First-principles data

r2SCAN+rVV10 run on TiNBr (P4/nmm) finished: volume = 20.8 Å³ per atom [experiment: TiNBr (Pmmn): volume 18.26 Å³/atom (diffraction)]
DFT (r2SCAN) run on Dy-Mg-Sn compound DyMgSn (I4/mmm) finished: shear modulus = 43 GPa, Young's modulus = 104 GPa
DFT (r2SCAN) run on RuIr3O8 (Immm) finished: shear modulus = 108 GPa, Young's modulus = 288 GPa
r2SCAN+rVV10 run on Y5SnS4 (yttrium tin sulfide) (I4/m) finished: width of the hyperbolic range of photon energy = 0.00 eV, chroma C* = 4, lightness L* = 60, redness a* = -1, yellowness b* = -4, least plasma energy over polarisations = 4.25 eV
hybrid DFT (HSE06) run on GeO2 (I41/amd) finished: volume = 10.3 Å³ per atom [experiment: GeO2 (P42/mnm): volume 9.20 Å³/atom (diffraction)]
DFT (r2SCAN) run on Ca-Cu-Al compound CaCu2Al (P63/mmc), spin-orbit: if heavy finished: resistivity at 300 K of a square wire 8 nm wide in r2SCAN, with any correction for spin-orbit coupling = 10.6 μΩ cm
Boltzmann equation in the hybrid HSE06 run on zinc-blende MgTe, temperature: 300 finished: mean lattice thermal conductivity at 300 K by the Boltzmann equation in HSE06 = 17.80 W/(m K), lattice thermal conductivity in its worst direction at 300 K by the Boltzmann equation in HSE06 = 17.80 W/(m K), ratio of the best direction's lattice thermal conductivity to the worst's at 300 K by the Boltzmann equation in HSE06 = 1.00, mean width of the phonons, as a share of their frequency, at 300 K by the Boltzmann equation in HSE06 = 0.84 %, share of the lattice thermal conductivity that is tunnelling between modes at 300 K by the Boltzmann equation in HSE06 = 0.66 %
DFT (r2SCAN) run on Mn5Fe3Si16 (manganese iron silicide) (Cm) finished: density = 4.87 g/cm³, energy above competing phases = 23 meV/atom, cohesive energy = 4.60 eV/atom
optB86b-vdW run on In2Se3 (P63mc) finished: formation energy = -0.49 eV per atom [experiment: In2Se3 (R3m): formation enthalpy -275.8 kJ/mol (recommended value from an assessment of experiments)]
DFT (r2SCAN) run on MgPtO3 (magnesium platinum oxide) (C2/m), (001) face finished: surface energy = 0.33 J/m²
hybrid DFT (HSE06) run on BeB2O4 (I-4) finished: computed band gap = 8.76 eV
DFT (r2SCAN) run on CdInSbTe (R3m), no spin finished: formation energy = -0.28 eV per atom